Computed values

BaHfO$_{8}$V$_{2}$ (P$\bar{3}$m1), -1% biaxial strain in the (10-10) plane by GGA-PBEsol -> relative permittivity ε$_{r}$ (electronic contribution, averaged over directions) 3.955, mean long-wavelength refractive index 1.989
Hg$_{2}$MgPbS$_{2}$Te$_{2}$ (C2) by GGA-PBEsol (remark: doubtful) -> relative permittivity ε$_{r}$ (electronic contribution, averaged over directions) 9.432, mean long-wavelength refractive index 3.071
Cs3Br2Cl (Cmcm) by r²SCAN -> relative permittivity ε$_{r}$ (electronic contribution, averaged over directions) 2.421, mean long-wavelength refractive index 1.556
HfO$_{3}$Zn (Pnma) by r²SCAN -> relative permittivity ε$_{r}$ (electronic contribution, averaged over directions) 4.596, mean long-wavelength refractive index 2.144
AgCsTe$_{2}$Zn (I$\bar{4}$m2) by BLYP (remark: doubtful) -> relative permittivity ε$_{r}$ (electronic contribution, averaged over directions) 7.444, mean long-wavelength refractive index 2.728
Sr3Ti2SnO9 (P-3m1) by PBEsol+U -> relative permittivity ε$_{r}$ (electronic contribution, averaged over directions) 5.142, mean long-wavelength refractive index 2.268, refractive index difference n$_{e}$ − n$_{o}$ -0.017
zinc-blende beryllium selenide, at 10 GPa by GGA-PBEsol -> relative permittivity ε$_{r}$ (electronic contribution, averaged over directions) 6.285, mean long-wavelength refractive index 2.507, refractive index difference n$_{e}$ − n$_{o}$ 0.000; vs measured: BeSe (F-43m) at ambient pressure: electronic permittivity 6.1
AsBa$_{3}$Br$_{3}$ (Pm$\bar{3}$m), on the lattice of Sr3AsBr3 by r²SCAN (remark: doubtful) -> relative permittivity ε$_{r}$ (electronic contribution, averaged over directions) 5.608, mean long-wavelength refractive index 2.368